Calculated properties

crystal, space group, case, theory, remark, result, expt.
wurtzite gallium antimonide, -, uniaxially strained by -0.5% along [11-20], PBEsol, -, mean transverse strain 0.123 %, -
CdSiN2, R3m, -, PBE, -, density 5.575 g/cm³; mean distance to the nearest neighbour 1.846 Å; lattice constant a 3.169 Å; lattice constant c 17.31 Å; mean distance from the Cd site to its 4 nearest neighbours 2.210 Å, -
Ge2C, P-3m1, -, PBE, -, computed band gap 0.00 eV, -
ordered In0.5Al1.5O3, R3, in the unit cell of GaAl3O6, PBE, -, bulk modulus 265 GPa, -
demicheleite-(Cl) (bismuth sulfochloride), -, uniaxially strained by +4.5% along [001], PET-OMat-S+D3(BJ) (machine-learned potential), -, volume 25.6 Å³ per atom, unstrained BiSCl (Pnma): volume = 25.79 Å³/atom (diffraction)
ordered Ge0.25Si0.75, P2/m, uniaxially strained by +1% along [100], GLLB-SC, -, hole mass (harmonic mean over directions) 0.221 m_e, -
AlIn2N2Sb, Imm2, -, PBEsol, -, density of states within about 0.2 eV of the Fermi level 0.266 states/eV per atom, -
titanium orthosilicate, F-43m, in the unit cell of ZrSiO4, HSE03, -, computed band gap 4.68 eV, -
zirconium tetrabromide, P2/c, "(001) biaxial strain, ε = -3%", GLLB-SC, -, mean electron mass 2.68 electron masses, -
As, R-3m, -, PBEsol, -, volume 19.5 Å³ per atom, As (Cmce): volume = 22.43 Å³/atom (diffraction)
t-hafnia, -, "(001) biaxial strain, ε = -1%", MACE-MPA-0 (machine-learned potential), -, volume 11.1 Å³ per atom, unstrained HfO2 (P21/c): volume = 11.53 Å³/atom (diffraction)
yttrium orthoaluminate, R32, -, PBEsol, -, computed smallest direct gap 4.141 eV, -
O6RuSr2Zr, P4/mcc, -, MACE-MPA-0 (machine-learned potential), -, volume 13.6 Å³ per atom, -
rock-salt BaTe, Fm-3m, -3% uniaxial strain along [111], GW (G0W0 from PBE), -, computed smallest direct gap 2.843 eV, -
ordered Hf0.75Zr0.25O2, Amm2, -, r2SCAN, -, lattice constant a 3.572 Å; lattice constant b 7.141 Å; lattice constant c 10.37 Å; density 9.472 g/cm³; mean distance to the nearest neighbour 2.056 Å; shortest distance from Zr to its first shell of neighbours 2.069 Å, -
Ga2N5Sc2Y, R-3m, -, PBE, -, density 5.634 g/cm³; mean distance to the nearest neighbour 2.235 Å; lattice constant a 3.221 Å; lattice constant c 38.23 Å; mean distance from the Ga site to its 6 nearest neighbours 2.207 Å, -
Zr2Fe12P7, P-6, -, PBE, -, largest spin moment on one atom 1.150 μB, -
SSe5Zr3, -, isolated sheet, LDA, -, computed smallest direct gap 0.580 eV, -
wurtzite CuCl, P63mc, -, PET-OMat-S (machine-learned potential), -, bulk modulus 51 GPa, "CuCl (zincblende, F-43m): bulk modulus = 39.33 GPa (single crystal, adiabatic, ultrasonic pulse)"
Ag2Ge2O3, R-3m, at 1.5 GPa, PBEsol, -, volume 14.0 Å³ per atom, -
molybdenum phosphide, P63/mmc, NiAs-type starting geometry, LDA (VWN), -, density of states within about 0.2 eV of the Fermi level 0.427 states/eV per atom; mean Fermi velocity 5.936 10⁵ m/s, -
Hf3O8W, C2/m, -, PBEsol, -, volume 12.1 Å³ per atom, -
Hf3N4O6Zr3, Cm, -, r2SCAN, -, mean electron mass 1.16 electron masses, -
Co3Fe3Ga2, R-3m, -, PBE, not the ground state; doubtful, energy of formation -0.05 eV per atom, -
α-lithium antimonide, -, -, LDA, -, elastic constant C33 82.79 GPa; elastic constant C44 17.65 GPa; Poisson's ratio (Hill average) 0.174; longitudinal speed of sound in a polycrystal 4.631 km/s; transverse speed of sound in a polycrystal 2.908 km/s; elastic Debye temperature 360.8 K, -
IrLaSi3, I4mm, "(110) biaxial strain, ε = -0.75%", PBEsol, without LO-TO splitting, top optical phonon 392 cm⁻¹, -
rhodium triantimonide skutterudite, -, in the unit cell of CoSb3, HSE03, -, computed band gap 0.23 eV, -
CoHf2, Fm-3m, -, SevenNet-0 (machine-learned potential), -, shear modulus (Hill average) 10.54 GPa; Young's modulus (Hill average) 30.80 GPa; elastic constant C11 197.6 GPa; elastic constant C12 99.94 GPa; elastic constant C44 0.69 GPa; Poisson's ratio (Hill average) 0.461, -
alpha-Ga2O3, R-3c, +1.2% biaxial strain in the (0001) plane, GFN1-xTB (tight binding), -, volume 10.6 Å³ per atom, "unstrained Ga2O3 (C2/m): volume = 10.44 Å³/atom (273 K, diffraction)"
ordered InP0.5Sb0.5, P3m1, -, SevenNet-l3i5 (machine-learned potential), -, bulk modulus 43 GPa, -
Mg6S2SeTe3, Cm, -, PBEsol, -, volume 28.6 Å³ per atom, -
CdCuO2, P3m1, -, RPBE+D3, -, density of states within about 0.2 eV of the Fermi level 0.596 states/eV per atom; spin polarisation near the Fermi level -35.78 %; largest spin moment on one atom 0.496 μB, -